Simulation summary

We ran LDA on Rn (space group P63/mmc) and found that its calculated bandgap is 4.38 eV. When As2 Cu2 Pb1 (space group I-42d, #122) is calculated with r2SCAN, the ρ is 7.418 g cm⁻³, the mean nearest-neighbour distance is 2.461 Å, the cell parameter a is 7.277 Å, the length of lattice vector c is 8.187 Å and the average distance from the Pb site to its 4 nearest neighbors is 2.813 Å. We ran PET-OMat-S (machine-learned potential) on Ba1 Bi2 Ni1 (space group Cmcm, #63) and found that its lowest zone-center optical phonon frequency (negative if imaginary) is 20.77 cm-1. We ran AM05 on Ba1 F6 Os1 (space group R-3m, #166) and found that its highest spin moment of any atom is 1.467 Bohr magnetons. When barium zirconium oxide (space group I4/mcm, #140) ([100]–[001] shear strain: +2.25%) is calculated with rigid-ion Morse (force field) (remark: doubtful), the strain-induced change in total energy is 1.934 meV/atom and the tangential stress is 1.864 GPa. When Cu5 Pt3 (space group I-4m2, #119) is calculated with LDA, the calculated bandgap is 0.00 eV. When Ge2 Pt2 Ru5 Si2 (space group P3m1, #156) (15 GPa) is calculated with MS0, the cell volume per atom is 13.6 Å^3/atom. We ran HSE06 on Cd4Ga6O12S (space group I-43m) and found that its lowest photon energy hν with α ≥ 10 μm⁻¹ is 3.832 eV, its reflectance (589 nm) is 8.406 %, its 589 nm refractive index is 1.817, its extinction coefficient k at 589 nm is 0.000, its 193 nm refractive index is 2.080 and its extinction coefficient k at 193 nm is 0.497. We ran PET-MAD-S 1.6 (machine-learned potential) on Al5 Rh2 Ti1 (space group Cm, #8) (uniaxial [001] strain of +0.8%) and found that its strain-induced change in total energy is 0.020 meV/atom and its uniaxial stress (tension positive) is 0.149 GPa. We ran r2SCAN on CO2 (space group P42/mnm) (at 4 GPa) and found that its calculated bandgap is 7.17 eV. When Ca4 Hg1 Pb2 (space group R-3m, #166) is calculated with PBEsol, the bulk modulus K is 35 GPa. We ran r2SCAN+SOC on Zr6C (space group P-31m) and found that its electronic density of states near the Fermi level (within about 0.2 eV) is 0.768 states/eV per atom. We ran r2SCAN on Si4 Ta1 V2 W4 Zr1 (space group Amm2, #38) and found that its bulk modulus K is 236 GPa. When C18H8N4O2 (space group P21/c) (at 2 GPa) is calculated with rVV10, the cell volume per atom is 8.9 Å^3/atom. In experiments on C18H8N4O2 (P21/c) at ambient pressure, the volume is 10.16 Å³/atom (296 K, diffraction). When Pt3 S2 Se2 Te2 (space group P3m1, #156) (uniaxial [11-20] strain of -1.5%) is calculated with LAK, the electronic density of states near the Fermi level (within about 0.2 eV) is 0.151 states/eV per atom. We ran BEEF-vdW on C18H10Se4 (space group P-1, #2) (at the lattice parameters of C18H10Te4) and found that its calculated min. direct gap is 0.483 eV. When C2 Mo1 Si1 (space group R3m, #160) is calculated with r2SCAN, the formation energy per atom is 0.12 eV/atom. When Mo1 S4 Se2 V2 (space group P-6m2, #187) (at the lattice parameters of W2MoS4Se2) is calculated with rev-vdW-DF2, the electronic density of states near the Fermi level (within about 0.2 eV) is 0.458 states/eV per atom, the spin polarization near the Fermi level is -40.17 % and the highest spin moment of any atom is 0.744 Bohr magnetons. We ran HSE06 on Hg1 Mg4 S1 Se4 (space group R3m, #160) and found that its calculated bandgap is 1.75 eV. When Cu4 Ge1 Si3 Zr4 (space group Pm, #6) is calculated with LDA, the electronic density of states near the Fermi level (within about 0.4 eV) is 0.456 states/eV per atom. When AgAuN2O6 (space group P2) (at 8 GPa) is calculated with HSE06, the calculated bandgap is 2.13 eV. When Sc2C (space group P-3m1) (at 4 GPa) is calculated with HSE06, the cell volume per atom is 17.2 Å^3/atom. When Ag1 F7 In2 (space group R-3m, #166) (uniaxial [0001] strain of -2.25%) is calculated with HSE06, the cell volume per atom is 13.4 Å^3/atom. We ran LDA on Be1 Ge1 P1 Sb1 (space group Cc, #9) (remark: doubtful: the gap is so narrow that the bands may be inverted) and found that its harmonic average of the effective mass of holes over crystal directions is 0.155 m0.